DFT results

GaPdIrTi (#119) was studied in r²SCAN, where its Ti 3d projected DOS at the Fermi level (states/eV per Ti atom) equals 0.27, its Ir 5d projected DOS at the Fermi level (states/eV per Ir atom) equals 0.092, its Pd 4d projected DOS at the Fermi level (states/eV per Pd atom) equals 0.10, its Ga 4s projected DOS at the Fermi level (states/eV per Ga atom) equals 0.003 and its Ga 4p projected DOS at the Fermi level (states/eV per Ga atom) equals 0.072. Within r2SCAN+rVV10 shifted to the HSE06 gap, ThBa2S6 (#137) is found to have a refractive index for 589 nm light polarised normal to the c axis of 2.48 and a real part of the refractive index for E ∥ c at 589 nm of 2.36. Within r2SCAN+rVV10, PtY8As3Te4 (#166) is found to have a shortest Y–Pt bond length of 2.82 Å, a shortest Y–As bond length of 2.87 Å and a shortest Y–Te bond length of 3.11 Å. Within r²SCAN, Be2Tl3KF8 (#164) is found to have a F 2p PDOS per atom integrated over occupied states of 5.6 and a band center ε_2p − E_VBM of occupied F states of -2.41 eV. Within r²SCAN, CuNi4La2Sb3 (#115) is found to have a principal component of the electric field gradient at the lanthanum site of -0.66 ×10²¹ V/m², an EFG asymmetry parameter η at the La site of 0.50, an absolute value of the nuclear quadrupole coupling constant of lanthanum of 3.30 MHz, a highest NQR transition frequency for La of 0.688 MHz, a principal component of the electric field gradient at the copper site of 2.78 ×10²¹ V/m² and an EFG asymmetry parameter η at the Cu site of 0.00. Cu2LaBaSi2 (#164) was studied in r²SCAN, where its ρλ along the worst axis equals 260 ×10⁻¹⁶ Ω m². TiTl2KBr6 (#2) was studied in r2SCAN+U+rVV10, where its size of the spin moment per titanium atom with spin-orbit interaction included equals 0.88 μB and its total spin moment (SOC included) equals 1.00 μB per formula unit. Na2GaMoF8 (Cmmm) was studied in r2SCAN+U, where its effective mass of holes in the a direction equals 9.0 mₑ and its hole mass along the b-axis equals 19 mₑ. Within r²SCAN, Fe5VHf4 (#123) is found to have a μ0M of 0.19 T and a degree of spin polarisation at the Fermi energy of 13 %. GaNi3La (#74) was studied in r²SCAN, where its unscreened plasma energy of the conduction electrons equals 2.62 eV, its minimum unscreened ħω_p over polarizations equals 2.35 eV, its position of the lowest plasmon resonance equals 12.50 eV, its localised surface plasmon Q factor (−ε1/ε2) for 633 nm light equals 0.46, its solar absorptance at zero transmittance equals 38 % and its visible transmittance T_vis at a film thickness of 10 nm equals 25 %. Within r²SCAN, GaZrNi2 (#194) is found to have a 400–700 nm absorption cross section per volume of a sphere in water in the small-particle limit of 12 μm²/μm³ and a 700–1350 nm absorption cross section per volume of a sphere in water in the small-particle limit of 7.1 μm²/μm³. Within r²SCAN, SnP7 (#14) is found to have a heat of formation of 0.00 eV atom⁻¹. ZnCdCsCl5 (#15) was studied in r2SCAN+rVV10, where its distance to the convex hull equals 36 meV/atom, its energy of cohesion equals 2.96 eV atom⁻¹ and its D_calc equals 3.51 g/cm3. Within r²SCAN, PtSi (#166) is found to have a width of the energy range where the principal components of Re ε differ in sign of 0.00 eV and an absorptive part ε2 of the interband dielectric function averaged from 800 to 2500 nm of 20. Rb2Tl3I5 (C2/m) was studied in r2SCAN+rVV10, where its Rb 4p PDOS per atom integrated over occupied states equals 6.0, its band center ε_4p − E_VBM of occupied Rb states equals -10.29 eV, its Tl 6s PDOS per atom integrated over occupied states equals 2.0, its band center ε_6s − E_VBM of occupied Tl states equals -4.10 eV, its Tl 6p PDOS per atom integrated over occupied states equals 0.9 and its I 5p PDOS per atom integrated over occupied states equals 5.4. Within HSE06, PbN2Br2 (#12) is found to have a theoretical smallest valence-to-conduction band separation at the same k-point of 4.01 eV, a theoretical band gap in the presence of spin-orbit coupling of 3.09 eV and a theoretical lowest direct bandgap including spin-orbit interaction of 3.42 eV. CsMo4O28P7 (#2) was studied in r2SCAN+U shifted to the HSE06 gap, where its refractive index in the long-wavelength limit equals 1.73, its optical permittivity ε_opt equals 3.00, its 589 nm refractive index equals 1.77, its Δn(λ → ∞) equals 0.140, its refractive-index anisotropy at 589 nm equals 0.153 and its Abbe number Vd equals 27. GaPd2LaGe (#129) was studied in r²SCAN, where its wavelength of the reflectance dip equals 400 nm and its R at the reflectance dip equals 33 %. Pt6HfMg (#123) was studied in r²SCAN, where its real part of the relative permittivity at 633 nm equals 12 and its absorptive part ε2 of the complex permittivity for 633 nm light equals 27. Within r²SCAN, Y4ZrAs5 (I4/m) is found to have an unscreened plasma energy of the conduction electrons of 3.31 eV, a minimum unscreened ħω_p over polarizations of 3.25 eV, a position of the lowest plasmon resonance of 16.74 eV, a solar absorptance at zero transmittance of 62 %, a visible transmittance T_vis at a film thickness of 10 nm of 36 % and a width of the energy range where the principal components of Re ε differ in sign of 0.00 eV. Within r²SCAN, La2NiPt4Ga3 (P-4m2) is found to have a reflectivity at 450 nm of 45 %, a reflectivity at 550 nm of 55 %, a reflectivity at 633 nm of 61 % and a reflectivity at 650 nm of 63 %. Within r²SCAN, IrNiNb2 (#123) is found to have a mean net atomic charge of Nb from Bader analysis of 1.00 e, a mean net atomic charge of Ni from Bader analysis of -0.51 e and a mean net atomic charge of Ir from Bader analysis of -1.49 e. Within r²SCAN, WZr10Sb5 (#97) is found to have a shortest W–Sb bond length of 2.82 Å, a nearest-neighbour Zr–Zr distance of 2.82 Å, a shortest Zr–W bond length of 2.90 Å and a shortest Zr–Sb bond length of 2.93 Å. ScMgIr (I4mm) was studied in r²SCAN, where its DOS(EF) equals 0.067 per eV per atom. Pt2MgSc (#225) was studied in r²SCAN, where its shortest Mg–Pt bond length equals 2.79 Å and its shortest Sc–Pt bond length equals 2.79 Å. Sn4AuAg2 (#12) was studied in r²SCAN, where its atomic volume equals 23.4 Å3/atom. Within r2SCAN+rVV10, Cd3Cs2SiAs4 (#21) is found to have a CBM effective mass of 0.22 mₑ. KBiMn2Cl8 (P-1) was studied in r2SCAN+U+rVV10, where its E(VB) − E(VB−1) in the spin channel of the valence-band maximum equals 0.12 eV. Sn2NbTiSb2 (#99) was studied in r²SCAN, where its nearest-neighbour Sn–Sn distance equals 2.79 Å, its shortest Ti–Sb bond length equals 2.90 Å and its shortest Nb–Sb bond length equals 2.97 Å. Within HSE06, AgF2 (Cmce) is found to have a theoretical energy gap of 2.65 eV. As measured, AgF2 (alpha-AgF2, Pbca) has a band gap of 2.2 eV (ceramic, spectroscopic ellipsometry). Within r2SCAN+rVV10, CrCuK2Se4 (#70) is found to have an atomic volume of 26.3 Å3/atom. KVHSe2O7 (P21/m) was studied in r2SCAN+U, where its antiferromagnetic ordering temperature equals 2.8 K, its MFA critical temperature Tc equals 8.8 K, its paramagnetic Curie–Weiss temperature equals -6.1 K, its magnon band width equals 5.3 meV and its maximum spin-wave velocity equals 3.1 km s⁻¹.